Within PBE+D3, rock salt rubidium fluoride (remark: of the electrons alone, at long wavelengths) is found to have an index of refraction (n) of 1.45 and a birefringence Δn of 0.000. When it is measured, the refractive index is 1.397 (at 589 nm).
Within LC-ωPBE, ZB indium arsenide (geometry: r2SCAN-rVV10) is found to have a calculated Eg^dir of 4.49 eV. Experimentally, InAs (F-43m) has a band gap of 0.36 eV (zinc blende).
Within r²SCAN+rVV10, monoclinic thallium gallium diselenide in C2/c is found to have a cohesive energy of 3.37 eV/atom.
Within r²SCANh, BaPd(IO₃)₄ in P1 is found to have a calculated energy band gap of 3.39 eV. Experiment gives it a band gap of 1.97 eV (UV-vis diffuse reflectance).
Within DFT (PBE), KOs2O6 in Fd-3m is found to have a magnetic moment per atom of 0.00 μ_B/atom.
Within OFR2, hcp magnesium in P6₃/mmc is found to have an average volume per atom of 22.0 Å3/atom. When it is measured, the volume is 23.79 Å³/atom (diffraction).
phenacite-type lithium tungstate was studied in r²SCAN+D4, where its average volume per atom equals 13.5 Å3/atom. In the lab, it shows a volume of 13.61 Å³/atom (diffraction).
rubidium tetrachlorocuprate in Cmce was studied in HSEsol, where its calculated energy band gap equals 2.49 eV.